At the r2SCAN meta-GGA level, VRu3Ir (P21/m) shows a density of states at the Fermi level with spin-orbit coupling of 0.80 per eV per atom and a cohesive energy including spin-orbit coupling of 6.04 eV atom⁻¹. At the r2SCAN meta-GGA level, Ca2Au3Ga4Ge (P-4m2) shows an average Ca Bader charge of 1.45 e, an average Au Bader charge of -1.22 e, an average Ga Bader charge of 0.28 e and an average Ge Bader charge of -0.35 e. At the r2SCAN meta-GGA level, Sr2Pd6AsTe (Pmmn) shows an ωp of 3.19 eV, an RMS Fermi velocity of 4.83 ×10⁵ m/s, a ρ0 × λ of 25.1 ×10⁻¹⁶ Ω m², a minimum unscreened plasma frequency of 2.54 eV, a Drude plasma energy (maximum over directions) of 3.58 eV and a ρλ product along the best axis of 20.5 ×10⁻¹⁶ Ω m². At the r2SCAN meta-GGA level, LaAuPb (P6_3/mmc, hexagonal) shows a D(EF) of 0.18 per eV per atom. At the r²SCAN+U level, Ba2FeTiO6 (P3m1, trigonal) shows a Ba 5p orbital occupancy per atom of 5.9, a centroid of the occupied Ba 5p PDOS (EF = 0) of -10.90 eV, a Fe 3d orbital occupancy per atom of 5.7, a centroid of the occupied Fe 3d PDOS (EF = 0) of -5.99 eV, a Ti 3d orbital occupancy per atom of 2.0 and a centroid of the occupied Ti 3d PDOS (EF = 0) of -3.57 eV. According to HSE06 hybrid DFT, BaSrGa4O8 (P-31m, trigonal) has a calculated smallest direct band-gap energy Eg,dir of 4.60 eV and a calculated band gap including spin-orbit coupling of 4.59 eV. According to r²SCAN shifted to the HSE06 gap, Mg2ScCr3S8 (R-3m, rhombohedral) has a direct absorption onset at α = 1 μm⁻¹ of 2.91 eV, a calculated onset energy in excess of the band gap Eg of 0.28 eV, a direct absorption onset at α = 10 μm⁻¹ of 3.17 eV, a coefficient of direct absorption for 589 nm light of 0.00 per μm and a maximum theoretical PV efficiency for a 0.5-micrometer-thick absorber (direct absorption only) of 5.0 %. At the r²SCAN+rVV10 level, La3Pt3Sb4 (I-43d, cubic) shows a shortest Pt–Sb distance of 2.79 angstrom and a shortest La–Pt distance of 3.06 angstrom. According to r2SCAN meta-GGA, K3Li2Ba3Al4O2(BO3)6F (P-62c, hexagonal) has a Bader volume averaged over F sites of 16.0 Å^3. At the r2SCAN meta-GGA level, CoRuGaGe (F-43m, cubic) shows a 3d-projected local density of states at the Fermi level per eV per cobalt atom of 0.36, a 4d-projected local density of states at the Fermi level per eV per ruthenium atom of 0.44, a 4s-projected local density of states at the Fermi level per eV per gallium atom of 0.051, a 4p-projected local density of states at the Fermi level per eV per gallium atom of 0.093, a 4s-projected local density of states at the Fermi level per eV per germanium atom of 0.067 and a 4p-projected local density of states at the Fermi level per eV per germanium atom of 0.10. According to r2SCAN meta-GGA, Ta4C3N (Pm-3m, cubic) has an ωp of 8.45 eV, an RMS Fermi velocity of 9.46 ×10⁵ m/s and a ρ0 × λ of 6.61 ×10⁻¹⁶ Ω m². According to r²SCAN+rVV10, BaCoGe (Cmme, orthorhombic) has an ωp of 2.20 eV, an RMS Fermi velocity of 3.25 ×10⁵ m/s, a ρ0 × λ of 35.2 ×10⁻¹⁶ Ω m², a minimum unscreened plasma frequency of 1.21 eV, a Drude plasma energy (maximum over directions) of 2.99 eV and a ρλ product along the best axis of 20.7 ×10⁻¹⁶ Ω m². According to r2SCAN meta-GGA, CeZnN2 (R-3m, rhombohedral) has a principal EFG component Vzz at the Ce site of 26.9 ×10²¹ V/m², an EFG asymmetry parameter η at the Ce site of 0.00, a principal EFG component Vzz at the Zn site of -21.1 ×10²¹ V/m², an EFG asymmetry parameter η at the Zn site of 0.00, a Zn quadrupolar coupling constant CQ (absolute value) of 62.2 MHz and a frequency of the uppermost Zn NQR line of 18.6 MHz. At the r²SCAN+rVV10 level, La6BiSb5 (C2/m, monoclinic) (remark: metallic, and in good metals electrons carry most of the heat) shows a B/G of 1.72, a speed of longitudinal sound waves of 3.92 km/s, a transverse acoustic velocity of 2.25 km/s, an average acoustic velocity of 2.49 km/s, a characteristic Debye temperature Θ of 227 K and a minimum lattice thermal conductivity κ_min of 0.44 W/mK. At the r2SCAN meta-GGA level, SrB2O4 (P21/c) shows an average Sr Bader charge of 1.67 e, an average B Bader charge of 2.42 e and an average O Bader charge of -1.63 e. According to r²SCAN shifted to the HSE06 gap+SOC, Na2AcNpO6 (P2_1/c, monoclinic) has a n (λ = 589 nm, E at 18° to c) of 2.08, a refractive index at 589 nm in a direction 16° from the a axis of 2.08 and a RI at 589 nm (along b) of 2.09. According to r2SCAN meta-GGA, FeNiAl12 (Amm2, orthorhombic) has an E_form of -0.13 eV atom⁻¹. According to r2SCAN meta-GGA, BaPt(AsO4)2 (P-3, trigonal) has an E_form of -1.57 eV atom⁻¹. According to r²SCAN+U+rVV10, CsMnIn2Cl5 (I4/mcm) has a shortest Mn–Cl distance of 2.36 angstrom, a shortest In–Cl distance of 3.09 angstrom and a shortest Cs–Cl distance of 3.52 angstrom. According to r2SCAN meta-GGA, C15 TaV2 (Fd-3m, cubic) has an elastic shear modulus of 32.0 GPa, an elastic modulus of 91.4 GPa, a Poisson's coefficient ν of 0.43, a mass per unit volume of 10.5 g/cm³, a K of 208 GPa and a universal elastic anisotropy index of 0.38. In the lab, it shows a shear modulus of 47.8 GPa (10 K, resonant ultrasound spectroscopy), a Poisson's ratio of 0.375 (300 K, resonant ultrasound spectroscopy) and a bulk modulus of 194 GPa (resonant ultrasound spectroscopy). In the lab, TaV2 (alloy, Im-3m) shows a Young's modulus of 143.8 GPa (295 K, resonant ultrasound spectroscopy). At the r2SCAN meta-GGA level, V4GaPN2 (P-6m2, hexagonal) shows a shortest V–N distance of 1.99 angstrom, a shortest V–P distance of 2.40 angstrom and a shortest V–Ga distance of 2.72 angstrom. At the r²SCAN+U level, La2CoScO6 (Fm-3m, cubic) shows a calculated direct-gap volume deformation potential aV of -2.42 eV and a K of 197 GPa. According to r2SCAN meta-GGA, LaRh3GeB (Cmcm) has a Ge 4s orbital occupancy per atom of 1.4, a centroid of the occupied Ge 4s PDOS (EF = 0) of -9.40 eV, a Ge 4p orbital occupancy per atom of 2.7, a centroid of the occupied Ge 4p PDOS (EF = 0) of -3.59 eV, a B 2p orbital occupancy per atom of 2.3 and a centroid of the occupied B 2p PDOS (EF = 0) of -4.61 eV. According to r²SCAN+U, LuPu2O6 (Immm, orthorhombic) has a reflectivity (450 nm) of 21 %, a reflectivity (550 nm) of 20 %, a reflectivity (633 nm) of 21 % and a reflectivity (650 nm) of 21 %. At the r²SCAN+SOC level, Mn2FeAl (P4mm, tetragonal) shows a spin-only saturation magnetization μ₀M_s of 0.68 T. At the r²SCAN+U level, MgNiGa4O8 (R3m, rhombohedral) shows an average Mg Bader charge of 1.75 e, an average Ni Bader charge of 1.31 e, an average Ga Bader charge of 1.98 e and an average O Bader charge of -1.37 e. At the r2SCAN meta-GGA level, AcCuTeO6 (P312, trigonal) shows an ab-plane effective electron mass of 6.5 mₑ and a me*[001] of 8.7 mₑ. According to r²SCAN shifted to the HSE06 gap, Sr3MgGe2 (Ibam, orthorhombic) has a n∞ of 3.72, a high-frequency dielectric constant of 13.8, a RI at 589 nm of 4.12, a double refraction at long wavelengths of 0.193, a refractive-index anisotropy at 589 nm of 0.139 and a direct absorption onset at α = 1 μm⁻¹ of 1.11 eV. At the r2SCAN meta-GGA level, V4GaC2Sb (P-6m2, hexagonal) shows a shortest V–C distance of 2.04 angstrom, a shortest V–Ga distance of 2.70 angstrom and a shortest V–Sb distance of 2.81 angstrom. At the r2SCAN meta-GGA level, YbPtAs (P6_3/mmc, hexagonal) shows a density of states at the Fermi level with spin-orbit coupling of 2.31 per eV per atom. At the r2SCAN meta-GGA level, TaNi2Ir (Amm2, orthorhombic) shows an ωp of 2.15 eV, an RMS Fermi velocity of 2.91 ×10⁵ m/s, a ρ0 × λ of 37.1 ×10⁻¹⁶ Ω m², a minimum unscreened plasma frequency of 1.54 eV, a Drude plasma energy (maximum over directions) of 2.43 eV and a ρλ product along the best axis of 31.0 ×10⁻¹⁶ Ω m². According to r2SCAN meta-GGA, Ba2CuAu6Si (R-3m, rhombohedral) has a Cu quadrupolar coupling constant CQ (absolute value) of 15.8 MHz, a frequency of the uppermost Cu NQR line of 7.90 MHz, a principal EFG component Vzz at the Si site of 1.56 ×10²¹ V/m² and an EFG asymmetry parameter η at the Si site of 0.02.